Simulation summary

| Crystal | Space group | System | Theory | Remark | Result | measured |
|---|---|---|---|---|---|---|
| NNiZn | No. 123 | same cell size and shape as MgNiN | PBEsol | - | mean magnitude of the group velocity on the Fermi surface 2.760 10⁵ m/s; VRH shear modulus G 30.02 GPa; VRH-averaged elastic modulus E 83.76 GPa; c11 150.6 GPa; c12 66.60 GPa; c13 98.69 GPa | - |
| Ge3Nb2Zr2 | No. 12 | - | PBEsol | - | ΔHf -0.50 eV per atom | - |
| copper cadmium germanium sulfide | No. 1 | - | PET-MAD-S 1.6 (machine-learned potential) | - | polycrystalline transverse sound velocity 2.392 km/s; elastic-constant Debye temperature TD 295.3 K | - |
| CoIr2W | No. 40 | - | MACE-MPA-0 (machine-learned potential) | - | compression modulus 356 GPa | - |
| Rb2S4SrZn2 | No. 12 | same cell size and shape as Cs2SrZn2S4 | RS-DDH | - | calculated lowest direct bandgap 3.842 eV | - |
| tetragonal Ge3Nb5 | - | biaxially strained by +1% in the (100) plane | r²SCAN | - | DOS near EF (about ±0.4 eV) 0.422 states/eV per atom; elastic strain energy 4.058 meV atom⁻¹; half-trace of the in-plane stress tensor (compression negative) 3.796 GPa | - |
| MoPd3Se6Te2 | No. 1 | - | r²SCAN | - | theoretical density 7.094 g/cm^3; mean nearest-neighbor separation 2.521 Å; lattice parameter along the a axis 6.617 Å; b-axis length 6.775 Å; c-axis length 7.399 Å; mean distance d_avg of the 6 nearest atoms from the Mo site 2.589 Å | - |
| Cu2HPSe4 | No. 1 | - | HSE06 | - | calculated E_gap 1.30 eV | - |
| C22F14 | P21/c | -1% biaxial strain in the (010) plane | r2SCAN+D3(BJ) | - | effective mass of electrons 2.27 mₑ | - |
| CoYZn4 | No. 216 | pressurized to 5 GPa | PBEsol | - | hole effective mass mh* harmonically averaged over directions 0.191 mₑ | - |
| AlNiPdZr | No. 187 | - | RPA@r2SCAN | - | ΔHf -0.71 eV per atom | - |
| C10H8Cl2F2N2Pt | No. 2 | pressurized to 0.5 GPa | LDA | doubtful | hole effective mass mh* harmonically averaged over directions 8.422 mₑ | - |
| calcium hexafluorotitanate | No. 225 | biaxially strained by -1% in the (001) plane | HSE06 | - | average volume per atom 17.3 Å3/atom | unstrained CaTiF6 (R-3m): volume = 16.99 Å³/atom (diffraction) |
| InNp2Pd2 | No. 127 | - | PBEsol | not the ground state | c13 101.7 GPa; c33 123.7 GPa; c44 40.19 GPa; maximum site-projected spin moment 3.418 Bohr magnetons; ν_VRH 0.387; vL (polycrystal) 3.346 km/s | - |
| C4Ge5Si7 | No. 6 | under uniaxial strain of +2% in the [001] direction | MACE-MPA-0 (machine-learned potential) | - | elastic strain energy 1.987 meV atom⁻¹; σ (uniaxial, tension positive) 2.056 GPa | - |
| FeMnMoZn | No. 216 | - | WC | - | average volume per atom 12.1 Å3/atom | - |
| K4Co7O16 | P21 | - | r2SCAN+rVV10 | - | average volume per atom 12.1 Å3/atom | - |
| Pd4Ag5 | C2/m | - | LDA | - | DOS near EF (about ±0.2 eV) 0.352 states/eV per atom | - |
| Nb10V | No. 12 | - | r²SCAN | - | calculated E_gap 0.00 eV | - |
| BaBi4O6Br2 | I4/mmm | - | BEEF-vdW | - | average volume per atom 22.1 Å3/atom | - |
| Fe3Hf4Zn | No. 123 | - | r²SCAN | - | lattice parameter along the a axis 3.140 Å; c-axis length 12.85 Å; theoretical density 12.41 g/cm^3; mean nearest-neighbor separation 2.723 Å | - |
| Cu2NiSn | No. 160 | pressurized to 7.5 GPa | PBEsol | - | DOS near EF (about ±0.2 eV) 0.395 states/eV per atom | - |
| Pt3Se6Te2V | No. 156 | - | HSE06+D3(BJ) | - | net magnetic moment μ 0.13 Bohr magnetons per atom | - |
| AuGe4K3 | No. 59 | - | HSE06 | - | calculated lowest direct bandgap 1.403 eV | - |